Computed values

Hf3O(11-26) [R-3c, rhombohedral] / r2SCAN+rVV10 / work function 3.54 eV
Ac5O12Pt2 [C2/m, monoclinic] / r2SCAN meta-GGA / volume 16.8 Å³ per atom
Mg2MnO6W [R3, rhombohedral] / HSE06 hybrid DFT / computed least direct gap 3.05 eV / computed band gap with spin-orbit coupling 2.92 eV
Ba2O5Sc2 [Pbam, orthorhombic] / HSE06 hybrid DFT / computed least direct gap 4.33 eV
CdCu2SSe3Si [Cm, monoclinic] / HSE06 hybrid DFT / computed least direct gap 1.68 eV / computed band gap with spin-orbit coupling 1.63 eV
AlB4Ti3(001) [Pmmm, orthorhombic] / the study of adsorption in HSE06+D4 (starting from r2SCAN's structures) / adsorption energy of OH by HSE06+D4 -2.05 eV / adsorption energy of Cl by HSE06+D4 -2.83 eV / adsorption energy of Cl less that of OH by HSE06+D4 -0.78 eV
FeSi-type RuSi [P213], start: r²SCAN / G0W0@r2SCAN / least direct gap by G0W0 from r2SCAN 0.56 eV / excess of the least direct gap over the band gap by G0W0 from r2SCAN 0.12 eV [experiment: band gap 0.31 eV (activated resistivity)]
Cd2GeO4 [Pnma] / r2SCAN+rVV10 / computed band gap 1.89 eV [experiment: band gap 3.15 eV (indirect)]
Mn8Ge [Fmmm], (010) surface / r2SCAN meta-GGA (remark: on the Mn side of (010), next to Mn) / energy of H2O's fragments side by side in r2SCAN -1.87 eV
TmBi2O4Br [P4/mmm] / r2SCAN meta-GGA / elongation of the equilibrium shape 1 / flatness of the equilibrium shape 1.91 / share of the equilibrium shape on its main form of face 53 % / mean surface energy of the equilibrium shape 0.53 J/m² / formation energy of a 5 nm particle -2.127 eV per atom / sphericity of the equilibrium shape 0.86
STaTe [P3m1, trigonal] / r2SCAN+rVV10 / net moment 0.00 μB per atom
RbHfF5 [Cmce] / r2SCAN meta-GGA / electronic permittivity by r2SCAN 2.29
Ga3Ru(100) [P4_2/mnm, tetragonal] / r2SCAN meta-GGA (remark: may be polar) / surface energy 1.55 J/m²
Ca14CdO16Zn [P4/mmm, tetragonal] / HSE06 hybrid DFT / computed band gap 4.47 eV
NbMo4Ni4P4 [I4/m] / r2SCAN meta-GGA / energy of formation -0.59 eV per atom
La9Ni5O19 [Fmm2], interstitial Na / r2SCAN+U (remark: may include the filling of a band) / binding energy of one added Na atom 2.79 eV / voltage for one added Na atom 2.79 V
Ge2Te3(0001) [P-31m, trigonal] / r2SCAN+D4 / work function 5.04 eV
Sc7IrMo12O48 [P1] / HSE06 hybrid DFT / computed least direct gap 3.22 eV
Ca3Mn2O7 [I4/mmm, tetragonal] / r2SCAN meta-GGA / bulk modulus 173 GPa
Cr7MoO32Sr8 [P1, triclinic] / r2SCAN meta-GGA / net moment 0.00 μB per atom
O6RhSc3 [R-3, rhombohedral] / DD-r2SCANH with spin-orbit coupling / excess of the least direct gap over the band gap by DD-r2SCANH 0.00 eV
Ca2CdP2 [Cmc2_1, orthorhombic] / r2SCAN, without spin-orbit coupling, averaged at 300 K, over all directions / mean hole mass 0.51 mₑ
GeIn2Na2Se6(110) [Cc, monoclinic] / r2SCAN+rVV10 (remark: perhaps lowered by a distortion) / surface energy 0.43 J/m²
TcFe8 [Fmmm], (110) surface / r2SCAN meta-GGA / surface energy 2.56 J/m²
AlGa3P4 [I-42m, tetragonal], sulfur interstitial (S_i) / the study of a defect (r2SCAN, against HSE06's band edges) / defect's formation energy in mid-gap, under the growth that favours it 3.27 eV / interstitial's formation energy in mid-gap, from its element 2.19 eV
Ga6RhSr(001) [P4/mmm, tetragonal], slab: large / r2SCAN meta-GGA / adsorption energy of O by r2SCAN -0.50 eV / adsorption energy of CO by r2SCAN -0.61 eV / adsorption energy of O less that of CO by r2SCAN 0.105 eV
MgPRu [Pnma, orthorhombic] / r2SCAN meta-GGA / net moment 0.00 μB per atom
V2Ru [I4/mmm], (110) surface / r2SCAN meta-GGA / work function 4.62 eV
anatase O2Ti [I4_1/amd, tetragonal] / r2SCAN+U / computed band gap 2.71 eV [experiment: band gap 3.2 eV (anatase)]
AlAu5Cu2 [Pbam, orthorhombic] / r2SCAN meta-GGA / density 15.11 g/cm³ / energy above competing phases 11 meV/atom / cohesive energy 3.71 eV/atom / states at Fermi level 0.28 per eV per atom
Ga2S4Zn [P-42m, tetragonal] / r2SCAN+rVV10 / volume 20.4 Å³ per atom
Al2Fe3Mn [Cmmm, orthorhombic] / r2SCAN meta-GGA / largest atomic moment 3.11 μB / magnetisation 1.57 T / size of the spin polarisation at Fermi level 18 % / lead of parallel spins over the best other order 19 meV per magnetic atom